DFT results

| Formula | Space group | System | measured | Method | Remark | Result |
|---|---|---|---|---|---|---|
| tetragonal YScSe | P4/nmm | - | - | SG4 | - | formation energy per atom -1.14 eV/atom |
| orthorhombic Ti₅Ru₆ | Immm | +1% biaxial strain parallel to (100) | - | r2SCAN | - | mean atomic volume 15.2 Å3/atom |
| hexagonal HgZnSSe | P6₃mc | - | - | r2SCAN | - | formation energy per atom -0.53 eV/atom |
| orthorhombic Ru₂IrCo₃Ni₂ | Pmmm | +1.5% biaxial strain parallel to (001) | - | PBEsol | - | net spin moment 0.72 μB/atom |
| tetragonal YbPd₂Pt | P4/mmm | -1.6% biaxial strain parallel to (001) | - | SCAN+rVV10 | - | mean density of states in a window of roughly ±0.2 eV centred on E_F 0.905 states/eV per atom; average v_F 3.721 10⁵ m/s; E_strain 5.546 meV per atom; ⟨σ_∥⟩ (tension positive) -3.385 GPa |
| Pd2CuGe | Fm-3m | - | - | HSE06 | - | theoretical energy gap 0.00 eV |
| tetragonal KAu₂P | I4̄2d | -1.5% biaxial strain parallel to (001) | - | MACE-MPA-0 (machine-learned potential) | doubtful | mean atomic volume 31.0 Å3/atom |
| tetragonal CoNi₃Ge₂ | P4mm | biaxially strained by +2.4% in the (001) plane, cell otherwise fixed | - | PET-OMat-S (machine-learned potential) | - | E_strain 14.86 meV per atom; ⟨σ_∥⟩ (tension positive) 7.579 GPa |
| RuGaCl6 | R-3 | - | - | r2SCAN | - | net spin moment 0.12 μB/atom |
| cubic ordered SrTe₀.₇₅S₀.₂₅ | Pm3̄m | under uniaxial strain of +2% in the [001] direction, other dimensions fixed | - | PBEsol+D3(BJ) | - | theoretical energy gap 1.77 eV |
| monoclinic PtPdSi₂ | P2₁/m | - | - | PBEsol | - | mean density of states in a window of roughly ±0.2 eV centred on E_F 0.238 states/eV per atom |
| rhombohedral Y₃AlTe₆ | R3̄ | at 1 GPa | - | HSE06 | - | mean atomic volume 31.5 Å3/atom |
| monoclinic Ge₅SnSTeSe₄ | Cm | - | - | MACE-MPA-0 (machine-learned potential) | - | formation energy per atom -0.22 eV/atom |
| monoclinic TlTe₂ | C2/m | - | - | HSE06 | - | mean density of states in a window of roughly ±0.2 eV centred on E_F 0.069 states/eV per atom |
| Y4PdO7 | C2/m | - | - | GW (G0W0 from r2SCAN) | - | theoretical lowest direct bandgap 3.082 eV |
| monoclinic Au₃Cu | P2₁/m | - | - | LDA | - | mean density of states in a window of roughly ±0.4 eV centred on E_F 0.285 states/eV per atom |
| C6H4S4 | P21/c | at 4.5 GPa | - | PBEsol+D3(BJ) | - | orientationally averaged effective hole mass (harmonic average) 1.471 m₀ |
| orthorhombic TaNbRu₂Cu₄ | Pmm2 | - | - | r2SCAN | - | mean atomic volume 13.6 Å3/atom |
| monoclinic mercurous azide | P2₁/c | - | formation enthalpy 0.7697 eV/atom (298 K) | PET-OMat-S+D3(BJ) (machine-learned potential) | - | formation energy per atom 0.42 eV/atom |
| monoclinic La₂FeAlO₆ | C2/m | +3% biaxial strain parallel to (001) | - | r2SCAN | - | maximum distance from La to its first-shell neighbors 2.568 Å; relative change in the (001) interplanar spacing -1.807 % |
| kesterite-type Cu₂ZnGeTe₄ | - | - | - | PBEsol+U | - | mean atomic volume 26.5 Å3/atom |
| trigonal MgCd₂Te₃ | P3m1 | - | - | PBEsol | - | lowest zone-centre optic mode frequency (negative when imaginary) 26.08 cm-1 |
| triclinic Mg₄TeSeS₁₀ | P1̄ | at 3 GPa | - | PBEsol | - | mean atomic volume 19.6 Å3/atom |
| orthorhombic UAu₂ | Cmmm | +3% biaxial strain parallel to (001) | unstrained UAu2 (P-3m1): volume 20.30 Å³/atom (diffraction) | PBEsol | - | mean atomic volume 20.2 Å3/atom |